Ca2Hf3O8 (space group C2/m, No. 12) by r²SCAN0 -> calculated bandgap energy 7.00 eV
SrCa3Al6O12 (space group R3m) by r²SCAN -> bulk modulus 50 GPa
ZnGa2SnP4 (112) surface (space group I-4, No. 82) by r²SCAN (remark: may be polar) -> surface formation energy 1.03 J/m2
Mg4HgCd2ZnSb16 (space group P1) by r²SCAN+rVV10 -> LTC in the direction of easiest heat flow at 300 K from the phonon Boltzmann equation at the r2SCAN level 2.73 W/(m·K)
Ca6Ta7N14 (space group R-3, No. 148) by r²SCAN -> absolute reflectance anisotropy between polarizations at 555 nm 9 points
Tl2(HF2)F (space group Immm) by rev-vdW-DF2 -> density 6.72 g/cm³, formation energy with respect to competing phases 15 meV per atom
Cu3Sn2Si3P6 (211) surface (space group I-43m, No. 217) by PBEsol (remark: may be polar) -> surface formation energy 0.98 J/m2
BaSrScGaO5 (space group Cc, No. 9) by r²SCAN -> shear modulus μ 59 GPa, modulus of elasticity 151 GPa
Cu2Zn3Ga (space group P-3m1, No. 164) by r²SCAN -> current spin polarisation (positive for majority spin) 0.00 %, smallest principal value of the plasma frequency tensor 7.72 eV, maximum directional plasma frequency ωp,max 7.86 eV, electron mean free path–resistivity product λρ_0 10.7 10⁻¹⁶ Ω m², ρλ along the best axis 10.4 10⁻¹⁶ Ω m², ρλ along the worst axis 10.8 10⁻¹⁶ Ω m²
Nd2WO6 (space group P2/c, No. 13) by r²SCAN+U (remark: 4f levels left out) -> calculated lowest direct bandgap 3.83 eV
LiSr4CeCd4As7 (space group R3m, No. 160) by r²SCAN -> ΔHf -1.02 eV/atom
BaBi7O (space group P-3m1, No. 164) by r²SCAN -> density 8.52 g/cm³, formation energy with respect to competing phases 41 meV per atom, E_coh 2.89 eV/atom, electronic DOS g(EF) 0.097 per eV per atom
L10 MnPd (space group P4/mmm) by r²SCAN -> volume per atom 14.7 Å^3/atom; vs experiment: volume = 14.84 Å³/atom (diffraction)
La3Lu5Pd4 (space group Pmm2, No. 25) by r²SCAN -> calculated bandgap energy 0.00 eV
chalcopyrite BeGeAs2 (112) surface by r²SCAN+rVV10 (remark: may be polar) -> surface formation energy 1.21 J/m2
half-Heusler LiInSi by HSE06 -> calculated bandgap energy 0.53 eV
Fe2CoIr (110) surface (space group Fm-3m, No. 225) by r²SCAN -> workfunction 4.97 eV
ordered Mg0.5Cd0.5S (001) surface (space group P-4m2, No. 115) by r²SCAN -> surface formation energy 0.69 J/m2
LaNb7O19 (space group P321, No. 150) by r²SCAN -> magnetization M 0.00 μB per atom
orthorhombic YF3 (space group Pnma) by evGW0 from r²SCAN -> minimum direct band gap (evGW0) 12.79 eV
Ti2MoCu (001) surface (space group P4/mmm, No. 123) by r²SCAN -> surface formation energy 1.85 J/m2
YIrGe (space group Pnma, No. 62) by r²SCAN -> magnetization M 0.00 μB per atom
Ru2Ir (space group P6_3/mmc, No. 194), wavelength: 633, thickness: 10 by PBEsol, from the optical spectrum -> intraband plasma frequency 8.25 eV
InC3Te (space group P-6m2, No. 187) by rev-vdW-DF2 -> magnetization M 0.00 μB per atom